Calculated properties

We ran r2SCAN+U on triclinic Cu5Cr2O10 (P-1) and found that its formation energy is -1.2 eV/atom.
We ran HSE06 on CaTe (F-43m) and found that its theoretical least direct gap is 3.97 eV.
When a (001) slab of orthorhombic barium digermanate (BaGe2O5) (Cmce) is calculated with r2SCAN+rVV10, the ionization potential is 5.1 eV.
We ran PBEsol on orthorhombic Ta2BC (Cmcm) and found that its magnetic moment is 0.0 μB/atom.
When monoclinic SrP2 (P2_1/c) is calculated with a photodiode's simulation (drift-diffusion, with HSE06's gap and carriers and r2SCAN+rVV10's spectrum), the bandwidth-efficiency product is 0.00 GHz.
When the (101) surface of Fe3Co7 (C2/m) is calculated with r2SCAN, the surface energy is 2.5 J/m2.
We ran r2SCAN on triclinic ordered Ag2Te0.5Se2.5 (P1) and found that its density is 6.18 g/cm³ and its cohesive energy is 2.67 eV/atom.
When monoclinic Li4Mn3V3W2O16 (Cm) (gap: own, wavelength: 589, thickness: 500) is calculated with r2SCAN+U with independent particles and r2SCAN+U's gap, where absorption reaches 1 per μm, the photon energy at which absorption reaches 1 per μm is 1.09 eV.
We ran r2SCAN on orthorhombic Ir3Zn5 (Cmmm) and found that its formation energy is -0.2 eV/atom.
We ran the bands' velocities (r2SCAN, with PBEsol's spin-orbit correction) on hexagonal Y3Pd2Au3 (P-62m) and found that its plasma energy in r2SCAN is 3.73 eV.
We ran r2SCAN+rVV10 on tetragonal RbMg4Bi3 (P4/mmm) and found that its formation energy is -0.5 eV/atom.
When Ag2GeO3 (P212121) is calculated with r2SCAN, the electronic permittivity is 5.43, the lowest optical vibration at Γ is 38 cm⁻¹ and the highest vibration at Γ, with the longitudinal shift is 802 cm⁻¹.
We ran r2SCAN+rVV10 on monoclinic NdGaTe2 (P2_1/m) (remark: 4f moments left out) and found that its magnetic moment is 0.0 μB/atom.
When Li2GeO3 (Cmc21) is calculated with DD-RSH-CAM with spin-orbit coupling, the theoretical band gap is 8.1 eV. Experiment gives it an optical gap of 6.0 eV.
When tetragonal Ti2Si (I4/mcm) (wavelength: 633, thickness: 10) is calculated with PBEsol, for the best-conducting or the mean polarisation (remark: above a zero of ε1 at 2.25 eV that is too damped to count), the energy of the lowest plasmon for the best-conducting or the mean polarisation is 17.73 eV.
When hexagonal yttrium oxysulfide (P-3m1) is calculated with HSE06, the lattice thermal conductivity in its best direction at 300 K by the Boltzmann equation in HSE06 is 16.72 W/(m K).